Calculated properties

When NbZrHf2O8 (Pmm2, no. 25) is calculated with DFT-PBEsol, the volume is 10.8 Å³ per atom. We ran DFT-PBEsol on CoRu3 (Pmm2, no. 25) and found that its density of states within about 0.2 eV of the Fermi level is 1.023 states/eV per atom, its mean Fermi velocity is 3.796 10⁵ m/s, its spin polarisation near the Fermi level is 2.40 %, its largest spin moment on one atom is 0.376 μB, its Drude plasma energy (mean over directions) is 6.328 eV and its resistivity times mean free path, ρλ (mean over directions) is 5.773 10⁻¹⁶ Ω m². We ran DFT (LDA) on CaTlBi (F-43m) and found that its mean Fermi velocity is 6.082 10⁵ m/s. We ran PET-MAD-S 1.6 (machine-learned potential) on NaSi (sodium silicide) (Fm-3m, no. 225) and found that its volume is 24.5 Å³ per atom. In the lab, NaSi (C2/c) shows a volume of 24.23 Å³/atom (293 K, diffraction). We ran DFT-PBE on Hg3MnTb (Pm-3m, no. 221) and found that its lattice constant a is 6.979 Å. We ran DFT (LDA) on YTe3 (yttrium tritelluride) (Cmcm, no. 63) and found that its density of states within about 0.2 eV of the Fermi level is 0.241 states/eV per atom. When NiPd3Pt4Si8 (Pm, no. 6) (under biaxial strain of +2% in the (001) plane) is calculated with DFT-PBEsol (remark: doubtful), the energy relative to the unstrained cell is 10.27 meV/atom. When SnCdSTe (R3m, no. 160) is calculated with SCAN (remark: doubtful: it includes the strain energy of another functional's geometry), the formation energy is -0.35 eV per atom.